{"formula": "rock-salt cesium fluoride", "xc": "PBEsol", "bulk modulus K [GPa]": 26, "expt.": "bulk modulus = 25 GPa (295 K, average of room-temperature measurements in Landolt-Börnstein)"}
{"formula": "ZrScN2", "sg": "Pmmn", "case": "2 + 2 superlattice", "xc": "PBEsol", "bulk modulus K [GPa]": 242}
{"formula": "Ga2PBi", "sg": "I-42d", "xc": "PBEsol", "bulk modulus K [GPa]": 59}
{"formula": "tetragonal ordered K0.5Li0.5Br", "sg": "P4/mmm", "xc": "PBEsol", "bulk modulus K [GPa]": 20}
{"formula": "cubic Cd2AgAu", "sg": "Fm-3m", "xc": "LDA", "bulk modulus K [GPa]": 126}
{"formula": "rock-salt scandium nitride", "sg": "Fm-3m", "xc": "CHGNet 0.3.0 (machine-learned potential)", "bulk modulus K [GPa]": 171, "expt.": "bulk modulus = 221 GPa (powder, synchrotron XRD in a diamond anvil cell to 53.9 GPa)"}
{"formula": "tetragonal NbTaHfN3", "sg": "I4mm", "xc": "PET-MAD-S 1.6 (machine-learned potential)", "bulk modulus K [GPa]": 249}
{"formula": "AuCu3-type ScIn3", "sg": "Pm-3m", "xc": "PBEsol", "bulk modulus K [GPa]": 66}
{"formula": "cubic InAg2Hf", "sg": "Fm-3m", "xc": "PBEsol", "bulk modulus K [GPa]": 125}
{"formula": "rock-salt strontium sulfide", "sg": "Fm-3m", "case": "pressurized to 6 GPa", "xc": "PBEsol", "bulk modulus K [GPa]": 78, "expt.": "SrS (Fm-3m) at ambient pressure: bulk modulus = 58 GPa"}
{"formula": "hexagonal Mo2TaN3", "sg": "P-62m", "xc": "PBEsol", "bulk modulus K [GPa]": 370}
{"formula": "tetragonal AuCsI3 perovskite", "xc": "PBEsol", "bulk modulus K [GPa]": 15}